Formula, Space group, System, Functional, Remark, Result, measured
MoSSe, No. 156, -, HSE06@PBE, -, calculated band gap 0.97 eV, "MoSSe (P3m1): optical gap 1.68 eV (film, 1 layer, photoluminescence)"
Mg3Hg3As2P, No. 174, -, r²SCAN, doubtful: it includes the strain energy of another functional's geometry, energy of formation -0.17 eV/atom, -
SnSi5C6, No. 156, -4.5% [0001] uniaxial strain, SevenNet-l3i5 (machine-learned potential), -, "energy relative to the unstrained cell 29.73 meV/atom; uniaxial stress, positive in tension -18.68 GPa", -
wurtzite InSb, P63mc, +1.5% shear strain between [0001] and [11-20], r²SCAN, -, lowest optical phonon at the zone centre (negative if imaginary) 31.63 cm⁻¹, -